Computed values

Formula	Symmetry	System	expt.	Theory	Theoretical band gap E_g [eV]
trigonal Fe2Co2PtNi	P-3m1	-	-	r2SCAN+rVV10	0.00
V4Ni2P3	-	(010)-oriented slab, ~10 Å thick ({10-10} of the parent hexagonal lattice), outermost V replaced by W	-	HSE06	0.00
ScNi5	Cmmm	-	-	r2SCAN	0.00
tetragonal Mg5AgSn4	P4/mmm	-	-	WC	0.00
orthorhombic CdHgS2	Pna2_1	(100) surface plane, 10.8 Å slab	-	sX-LDA	1.59
orthorhombic HgZnSSe	P222_1	(110) surface plane, 16.3 Å slab	-	HISS	2.11
monoclinic Ge2SeTe	Cm	-	-	PBEsol	0.36
monoclinic B3NPAs	Cm	(010) surface plane, 7.4 Å slab	-	HSE06	1.98
chromium diphosphide (CrP2)	-	(100)-oriented slab, thickness ~7 Å, Mo replacing the outermost Cr atoms	-	HSE06	0.00
rhombohedral lead hafnium oxide (PbHfO3)	R-3	-	PbHfO3 (perovskite, Pbam): band gap = 3.4 eV (optical measurement)	r2SCAN	3.38
monoclinic HfPdSi	P2_1/m	(010) surface plane, 7.8 Å slab	-	rev-vdW-DF2	0.00
tetragonal Au2BrI	P4_2cm	-	-	r2SCAN	1.60